Calculated properties

In experiments on MgSO4 (Cmcm), the bulk modulus is 64.11 GPa (neutron powder diffraction to 6.4 GPa at room temperature).
Task: estimate the LDA result for α-MgSO4.
Answer: bulk modulus K 84 GPa

Task: estimate the GW (G0W0@r2SCAN) result for InGa2AlSb4 in P-42m (+2% biaxial strain in the (001) plane, other dimensions held).
Answer: calculated E_g 0.51 eV

Q: What does evGW@r2SCAN give for F1 Ga1 Mo1 O4 in P4/nmm?
A: The calculated E_g is 6.38 eV.

Q: What does PBEsol give for intermetallic PtAg3 in Pm-3m (+3% [111] uniaxial strain, lateral dimensions fixed) (remark: without LO-TO splitting)?
A: The highest optical phonon frequency at Γ is 178 1/cm.

Task: estimate the r2SCAN result for intermetallic W3Cr in Pm-3n (remark: doubtful).
Answer: average DOS within approximately ±0.2 eV of the Fermi level 0.371 states/eV per atom

Q: What does PBEsol give for Hf1 P2 Si2 Ta1 in P4mm?
A: The C33 is 373.4 GPa, the C44 is 51.45 GPa, the ħω_p (directional average) is 3.960 eV, the free-carrier plasma energy in the ab plane is 4.600 eV, the Drude ħω_p (c-axis component) is 2.172 eV and the ρ_0λ averaged over transport directions is 22.00 10⁻¹⁶ Ω m².

Task: estimate the r2SCAN result for intermetallic ZrTaFe2 in P4/mmm (same cell size and shape as ZrTaRu2).
Answer: average DOS within approximately ±0.2 eV of the Fermi level 0.921 states/eV per atom, average Fermi velocity 3.278 10⁵ m/s, spin polarization around the Fermi energy -11.48 % and largest local magnetic moment (spin contribution) 2.069 μ_B

Experiment gives Rb2TiCl6 (Fm-3m) a density of 2.92 g/cm³ (298 K) and a = 9.94 Å (K2PtCl6 type (J1_1)).
Task: estimate the r2SCAN result for vacancy-ordered double perovskite Rb2TiCl6 in Fm-3m.
Answer: calculated density 2.861 g/cm³, mean distance to the closest neighbouring atom 2.615 angstrom, unit cell dimension a 10.01 angstrom and average Ti-site bond length (6 nearest neighbors) 2.351 angstrom